GGA-PBEsol gives MgAlB4 (space group P6/mmm) (1 + 1 superlattice) a c-axis resistivity–mean free path product of 16.61 10⁻¹⁶ Ω m².
PET-OMat-S (machine-learned potential) gives Zr2CSb (space group R-3m) an E_form of -0.78 eV atom⁻¹.
r²SCAN gives W2IrPt (space group Cmmm) a density of 20.81 g cm⁻³, an average distance from each atom to its closest neighbor of 2.734 angstrom, a unit-cell parameter a of 5.468 angstrom, a length of lattice vector b of 8.056 angstrom, a lattice constant c of 2.735 angstrom and an average distance from the Pt site to its 12 nearest neighbors of 2.773 angstrom.
HSE gives orthorhombic Si5C (space group Imm2) (at p = 4.5 GPa) a volume per atom of 15.7 A^3/atom.
MACE-MPA-0 (machine-learned potential) gives tetragonal SrFe2SiP (space group I4mm) a K0 of 88 GPa.
MS0 gives gamma-tellurium dioxide (space group P212121) (uniaxial strain ∥ [100]: -1.2%) a volume per atom of 16.0 A^3/atom. When unstrained TeO2 (P212121) is measured, the volume is 15.23 Å³/atom (diffraction).
SevenNet-0 (machine-learned potential) predicts that triclinic LiCuGa2Se3S (space group P1) has a K0 of 46 GPa.
GFN1-xTB (tight binding) predicts that rhombohedral ordered Ga0.75Al0.25N (space group R3m) (remark: without LO-TO splitting) has a highest phonon wavenumber at q = 0 (without LO–TO splitting) of 527 1/cm.
HISS predicts that cubic CoMg (space group Pm-3m) has a N(E) within ~0.2 eV of EF of 0.303 states/eV per atom, a spin polarisation of the electronic states near the Fermi level of -13.51 % and a highest spin magnetic moment among all atomic sites of 1.947 Bohr magnetons.
HSE gives HfIrRhIn (space group I-4m2) a volume per atom of 16.7 A^3/atom.
LDA gives TaInSeCl4 (space group C2) an E_form of -1.30 eV atom⁻¹.
PBEsol+DMFT predicts that tetragonal LaRh2Si2N (space group I4/mmm) has a maximum dynamically screened moment of a d shell in the paramagnetic state of 0.040 Bohr magnetons, a largest unscreened (instantaneous) d-shell local moment of 1.158 Bohr magnetons and a quasiparticle mass enhancement of 1.033.